- TiHfFe4 (F-43m): PET-OMat-S (machine-learned potential) average volume per atom 13.5 Å^3/atom
- SrMn2As2 (P-3m1), +1.6% biaxial strain in the (0001) plane: DFT-PBE average volume per atom 23.0 Å^3/atom
- ZrV (Pm-3m): SCAN (remark: not the ground state; doubtful) average volume per atom 19.3 Å^3/atom
- Ni2CoFe3B6 (Amm2): MACE-MPA-0 (machine-learned potential) average volume per atom 7.8 Å^3/atom
- zinc-blende GaSb (F-43m), +3% biaxial strain in the (001) plane, other dimensions held: DFT-PBEsol (remark: without LO-TO splitting) maximum zone-center phonon frequency (no LO-TO splitting) 205 cm-1; vs measured: GaSb (F-43m): highest zone-centre phonon 226 cm⁻¹ (by Raman scattering, on a bulk sample)
- Zn2HfBa (P4/mmm): SevenNet-l3i5 (machine-learned potential) (remark: doubtful: it relaxed to a cell whose proportions differ from the given one's by over 8%) elastic stiffness coefficient c44 27.56 GPa, Voigt-Reuss-Hill Poisson ratio ν_VRH 0.274, longitudinal wave velocity of the polycrystalline aggregate 3.154 km/s, polycrystalline shear wave velocity 1.760 km/s, θD^el 200.5 K
- WMo3S8, sheet, +3% uniaxial strain along a shortest lattice vector: DFT-PBEsol conduction band minimum below the vacuum level 4.30 eV
- GaNi2Ti2P (R3m): PET-OMat-S+D3(BJ) (machine-learned potential) G_Hill 82.48 GPa, Hill Young's modulus EH 210.4 GPa, elastic stiffness coefficient c11 264.9 GPa, elastic stiffness coefficient c12 101.5 GPa, elastic stiffness coefficient c13 97.40 GPa, elastic stiffness coefficient c33 282.5 GPa
- Sc2Hf3C4P (R3m): MACE-MPA-0 (machine-learned potential) (remark: without LO-TO splitting) maximum zone-center phonon frequency (no LO-TO splitting) 624 cm-1
- Cs2PbS3 (Cmcm): DFT-HSE06 calculated energy band gap 1.28 eV
- BiZnAgS4 (I-4), under 0.5 GPa: DFT-r2SCAN calculated energy band gap 0.23 eV
- Ga4P2AsSb (Amm2): DFT-r2SCAN d_max from Sb to its first coordination shell 2.574 angstrom
- GeBi3SbTe7 (P3m1): LDA (VWN) calculated energy band gap 0.31 eV
- Zr3HfO8 (Pmm2): DFT-PBE average volume per atom 11.5 Å^3/atom
- InF3 (indium trifluoride) (R-3c): DFT-PBE lattice parameter along the a axis 5.542 angstrom, c-axis lattice parameter 14.62 angstrom, mass density 4.401 g/cm^3, mean nearest-neighbor separation 2.106 angstrom; vs measured: a = 5.419, c = 14.43 Å (VF3 type), density 4.39 g/cm³ (hexagonal, 298 K)
- YNbO4 (P-4m2): DFT-r2SCAN average volume per atom 11.5 Å^3/atom; vs measured: YNbO4 (C2/c): volume 12.22 Å³/atom (diffraction)
- half-Heusler yttrium platinum antimonide, under biaxial strain of +1% in the (001) plane: r²SCAN+SOC (remark: without LO-TO splitting) maximum zone-center phonon frequency (no LO-TO splitting) 186 cm-1
- AsSb3Se3Te3 (Cm): PBE+D3(BJ) average volume per atom 28.4 Å^3/atom
- Mg3ZnO4 (P4/mmm), at 5 GPa: DFT-PBEsol (remark: without LO-TO splitting) maximum zone-center phonon frequency (no LO-TO splitting) 618 cm-1
- AgCuAu2Sn2 (Immm), +1% biaxial strain in the (010) plane: DFT-PBE electronic density of states near the Fermi level (within about 0.2 eV) 0.368 states/eV per atom, average of the two in-plane principal stresses (tension taken as positive) 0.798 GPa
- ZnMgO2 (P1), ordered Cm structure with 58% unlike-atom pairs: DFT-PBE energy per atom referenced to the Pmn21 atomic arrangement -1.184 meV atom⁻¹
- SnCdZnO3 (P3m1): SevenNet-l3i5 (machine-learned potential) (remark: without LO-TO splitting) maximum zone-center phonon frequency (no LO-TO splitting) 509 cm-1
- GaAlN2 (P3m1), at 0.5 GPa: HSE06@PBE calculated energy band gap 3.99 eV
- NbZrHf2O8 (P-4m2), under biaxial strain of -0.5% in the (110) plane: DFT-PBEsol (remark: doubtful) electronic density of states near the Fermi level (within about 0.4 eV) 0.259 states/eV per atom